First-principles data

## tetragonal RbBiFe2O5 (P4/mmm)
r2SCAN+U results
total magnetic moment per atom: 0.0 μB per atom

## trigonal BiHg3Br3 (P31m)
r2SCAN+D4 results
total magnetic moment per atom: 0.0 μB per atom

## 2H-La2Ni7
r2SCAN results
remark: the magnetic order is undecided
total magnetic moment per atom: 0.1 μB per atom
experiment: saturation moment per atom = 0.06778 μB (polycrystal, in a saturating field, 5 K, magnetisation to 9 T)

## orthorhombic Fr4TlIBr4 (Cmcm)
r2SCAN+rVV10 results
total magnetic moment per atom: 0.0 μB per atom

## hexagonal ScHSe (P-6m2)
r2SCAN+rVV10 results
total magnetic moment per atom: 0.0 μB per atom

## Ti2TaC2 (P63mc)
r2SCAN results
remark: the magnetic order is undecided
total magnetic moment per atom: 0.2 μB per atom

## monoclinic Ca2PtRhO6 (P21/c)
r2SCAN results
remark: the magnetic order is undecided
total magnetic moment per atom: 0.1 μB per atom

## tetragonal CsNi(CN)2Cl (I4/mmm)
r2SCAN results
total magnetic moment per atom: 0.0 μB per atom

## monoclinic Na5Cu2Ni3O10 (C2/m)
r2SCAN+U results
remark: the magnetic order is undecided
total magnetic moment per atom: 0.1 μB per atom

## cubic Zr3Ni (Pm-3n)
r2SCAN results
total magnetic moment per atom: 0.0 μB per atom

## hexagonal Lu3Rh2In3Sn (P-6)
PBE results
total magnetic moment per atom: 0.0 μB per atom

## tetragonal NaSrIn8 (P4/mmm)
r2SCAN results
total magnetic moment per atom: 0.0 μB per atom

## hexagonal BaTiO3 (P63/mmc)
HSE06 results
total magnetic moment per atom: 0.0 μB per atom

## NaIrO3 (Cmcm)
r2SCAN+rVV10 results
remark: the magnetic order is undecided
total magnetic moment per atom: 0.0 μB per atom

## NCl5 (R3m)
rev-vdW-DF2 results
total magnetic moment per atom: 0.0 μB per atom

## tetragonal ScZrAl2 (P4/mmm)
r2SCAN results
remark: the magnetic order is undecided
total magnetic moment per atom: 0.2 μB per atom

## Li2BaO2 (P-3m1)
r2SCAN+rVV10 results
total magnetic moment per atom: 0.0 μB per atom

## cubic Cs2LuAuBr6 (Fm-3m)
HSE06 results
total magnetic moment per atom: 0.0 μB per atom

## rhombohedral chromium(IV) oxide (CrO2) (R-3m)
r2SCAN results
remark: the magnetic order is undecided
total magnetic moment per atom: 0.7 μB per atom
experiment: CrO2 (rutile, P42/mnm): saturation moment per atom = 0.67 μB (magnetization)

## rhombohedral Ba2LuBeO3(BO3) (R3m)
r2SCAN results
total magnetic moment per atom: 0.0 μB per atom

## double perovskite Sr2YIrO6 (P21/c)
r2SCAN results
total magnetic moment per atom: 0.2 μB per atom

## orthorhombic Ba9Pd (Immm)
r2SCAN results
total magnetic moment per atom: 0.1 μB per atom

## NiSnSe (Pca21)
PBE results
total magnetic moment per atom: 0.0 μB per atom

## cubic Ba2NiUO6 (Fm-3m)
r2SCAN results
remark: the magnetic order is undecided
total magnetic moment per atom: 0.0 μB per atom

## rhombohedral MnPt(CN)2 (R-3m)
PBEsol results
total magnetic moment per atom: 0.0 μB per atom

## Li6CdSe4 (P-42m)
HSEsol results
total magnetic moment per atom: 0.0 μB per atom

## orthorhombic rhodium(III) oxide hydroxide (RhO2H) (Pnnm)
r2SCAN results
total magnetic moment per atom: 0.0 μB per atom

## LaCoO3 (P-1)
r2SCANh results
total magnetic moment per atom: 0.4 μB per atom
experiment: LaCoO3 (phase not stated): saturation moment per atom = 0.14 μB (epitaxial film under tensile strain)

## cubic FeScF6 (Fm-3m)
HSE06 results
total magnetic moment per atom: 0.0 μB per atom

## tetragonal WBO4 (I41/a)
r2SCAN results
total magnetic moment per atom: 0.0 μB per atom

## hexagonal Tm3Pd3AlGe2 (P-62m)
PBE results
remark: 4f moments left out
total magnetic moment per atom: 0.0 μB per atom

## orthorhombic AgMgAlF6 (Pmc21)
r2SCAN results
total magnetic moment per atom: 0.0 μB per atom